Calculated properties

## PuNaCsCl6 [P-31c, No. 163]
r2SCAN+U results
volume: 37.0 Å³ per atom

## C4H10CdN6OS2 [P2/c]
r2SCAN+rVV10 results
volume: 11.2 Å³ per atom
experiment: volume = 11.93 Å³/atom (294 K, diffraction)

## Ba2BrCl3 [P-4m2, No. 115]
r2SCAN+rVV10 results
volume: 33.6 Å³ per atom

## L12 PtNi3
r2SCAN meta-GGA results
volume: 11.9 Å³ per atom

## Rh12Mn3Cr [P4/mmm, No. 123]
r2SCAN meta-GGA results
volume: 13.7 Å³ per atom

## NpEr3K3S8 [R-3m, No. 166]
r2SCAN+rVV10 results
volume: 26.7 Å³ per atom

## ZnSr2PN [P21/m, No. 11]
r2SCAN meta-GGA results
volume: 21.7 Å³ per atom

## PdMgTe [Pnma, No. 62]
r2SCAN meta-GGA results
volume: 21.4 Å³ per atom